Task: estimate the DFT-PBE result for NiSr2Ge3 in Pnnm.
Answer: magnetic moment 0.00 μB/atom

Q: What does DFT-r2SCAN give for HoB2 in P6/mmm (-1% biaxial strain in the (0001) plane)?
A: The magnetic moment is 1.33 μB/atom.
Experimentally, unstrained HoB2 (P6/mmm) has a saturation moment per atom of 3.003 μB (single crystal, 2 K, SQUID magnetization at 5 T along the easy axis).

Task: estimate the DFT-PBE result for In3FeLu2 in P63/mmc.
Answer: magnetic moment 0.00 μB/atom

Task: estimate the PBE+U result for MnCrCuO4 in Imma.
Answer: magnetic moment 0.86 μB/atom

Task: estimate the DFT-r2SCAN result for Cu3Mn3O8 in R-3m.
Answer: magnetic moment 0.75 μB/atom

Task: estimate the DFT-PBEsol result for FeCo in P-6m2 (+4.5% shear strain between [0001] and [11-20]) (remark: not the ground state).
Answer: magnetic moment 2.04 μB/atom
In experiments on unstrained FeCo (ordered CsCl type, Pm-3m), the saturation moment per atom is 2.5 μB (298 K, atomically ordered, approximate value).

Task: estimate the PW91 result for TiCoAl2 in P3m1.
Answer: magnetic moment 0.15 μB/atom

Task: estimate the DFT-PBE result for Co2RhRu in C2/m (+2% biaxial strain in the (100) plane).
Answer: magnetic moment 0.83 μB/atom

Task: estimate the RPBE result for Mn2PAs in P-6m2.
Answer: magnetic moment 1.35 μB/atom

Q: What does HSE06+D3(BJ) give for Ho3LaN4 in Pm-3m?
A: The magnetic moment is 1.50 μB/atom.

Task: estimate the DFT-r2SCAN result for FePt2Ni in P4/mmm.
Answer: magnetic moment 1.28 μB/atom

Q: What does DFT-PBE give for La2MnFeO6 in Fm-3m?
A: The magnetic moment is 0.70 μB/atom.

Q: What does PBE+D3(BJ) give for Mn4SeTe3 in P4mm (on the lattice of Fe4SeTe3)?
A: The magnetic moment is 0.75 μB/atom.

Task: estimate the DFT-PBEsol result for Mg4VN4 in P-43m (-1.2% biaxial strain in the (001) plane).
Answer: magnetic moment 0.11 μB/atom

Task: estimate the PW91 result for L21 InAg2Tm.
Answer: magnetic moment 0.34 μB/atom

Task: estimate the DFT (LDA) result for FeAu in R-3m (on the lattice of NiFe).
Answer: magnetic moment 1.01 μB/atom